Computed values

Crystal	Symmetry	System	Theory	Remark	Result	experimental value
SrB2C2	I4/mcm, #140	-	DFT (r2SCAN)	without LO-TO splitting	highest Γ-point phonon frequency 1247 cm^-1	-
Zr2Pt3Al	R-3m	-	HSE12s+SOC	-	volume 16.8 A^3/atom	-
PtS	P42/m	+1.5% biaxial strain in the (001) plane, other dimensions held	GFN1-xTB (tight binding)	-	calculated E_gap 0.24 eV	PtS (tetragonal, B17, P42/mmc): band gap = 0.64 eV (polycrystal, thermal gap, p-type)
Al2BiSbO8	Cmmm	-	RPA@r2SCAN	-	E_f -2.11 eV/atom	-
PbCdSe2	R-3m, #166	ε_[0001] = -1%, uniaxial	DFT-PBEsol	-	volume 25.2 A^3/atom	-
GaPbS	R-3m, #166	-	optPBE-vdW	-	density of electronic states g(E) within roughly 0.2 eV on either side of the Fermi level 0.613 states/eV per atom	-
A15 Fe	Pm-3n	+2.4% biaxial strain in the (001) plane	hybrid DFT (HSE06)	-	calculated E_gap 0.00 eV	unstrained Fe (phase not stated): band gap = 0 eV (a metal, no gap)
YAlO2S	P4mm, #99	lattice parameters set to BiAlO2S values	DFT-PBEsol	without LO-TO splitting	highest Γ-point phonon frequency 566 cm^-1	-
Zr2VC	P-6m2	-	SevenNet-0 (machine-learned potential)	without LO-TO splitting	highest Γ-point phonon frequency 537 cm^-1	-
LaAg2Al3	P6/mmm, #191	lattice parameters set to LaPd2Al3 values	DFT (LDA)	-	density of electronic states g(E) within roughly 0.2 eV on either side of the Fermi level 0.270 states/eV per atom	-
TiMoRu2	Cmcm, #63	-	DFT (r2SCAN)	-	density of electronic states g(E) within roughly 0.2 eV on either side of the Fermi level 0.834 states/eV per atom	-
SrAg4Sb2	R-3m, #166	ε_[11-20] = +3%, uniaxial	PET-OMat-S (machine-learned potential)	without LO-TO splitting	highest Γ-point phonon frequency 129 cm^-1	-
SrPtCu4	P-6m2, #187	-	hybrid DFT (HSE06)	without LO-TO splitting	highest Γ-point phonon frequency 220 cm^-1	-
CaLaAu2	Fm-3m, #225	-	DFT-PBEsol	-	volume 24.3 A^3/atom	-
LaPt3Al2	P6/mmm, #191	[0001], [11-20] shear strain component = +6.75%	DFT (r2SCAN)	-	lowest zone-centre optic mode frequency (negative when imaginary) 10.56 cm^-1	-
hexagonal dilithium peroxide	-	+1.6% isotropic strain within the (0001) plane	DFT (r2SCAN)	-	a 3.155 Å; unit-cell edge length c 7.565 Å; crystallographic density D_x 2.337 g/cc; mean distance to the closest neighbouring atom 1.798 Å; shortest O–X distance (X in the first shell) 1.538 Å; maximum distance from O to its first-shell neighbors 1.538 Å	unstrained LiO (P63/mmc): a = 3.142, c = 7.65 Å (experimental geometry quoted from Föppl), density = 2.3 g/cm³
La2Y2O4TeSe	Amm2	+2% biaxial strain in the (001) plane	DFT (r2SCAN)	-	lowest zone-centre optic mode frequency (negative when imaginary) 44.80 cm^-1; mean electronic dielectric constant ε_∞ 5.913; mean long-wavelength refractive index 2.432	-
PbCd3S4	Cm	-	DFT (r2SCAN)	without LO-TO splitting	highest Γ-point phonon frequency 307 cm^-1	-
Si2Ge3C	Imm2	-	DFT (r2SCAN)	-	transverse wave speed c_T in a polycrystalline solid 4.199 km s⁻¹; Debye characteristic temperature from elastic data 527.7 K	-
cubic titanium disulphide	-	-	DFT (LDA)	-	volume 17.9 A^3/atom	TiS2 (C2/m): volume = 39.12 Å³/atom (diffraction)
MgLa3N	Pm-3m, #221	-	DFT-PBEsol	-	Poisson's ratio (Voigt–Reuss–Hill average) 0.253; isotropic aggregate V_P 4.393 km s⁻¹; transverse wave speed c_T in a polycrystalline solid 2.527 km s⁻¹; Debye characteristic temperature from elastic data 280.2 K	-
SrCdSi	P63/mmc, #194	-	DFT-PBEsol	-	volume 25.5 A^3/atom	-
Al2WO6	P-31m, #162	-	DFT (LDA)	-	hole conductivity effective mass (directional harmonic mean) 0.800 mₑ	-
Ta5Pt	C2/m, #12	+1.5% isotropic strain within the (100) plane	SevenNet-0 (machine-learned potential)	without LO-TO splitting	highest Γ-point phonon frequency 131 cm^-1	-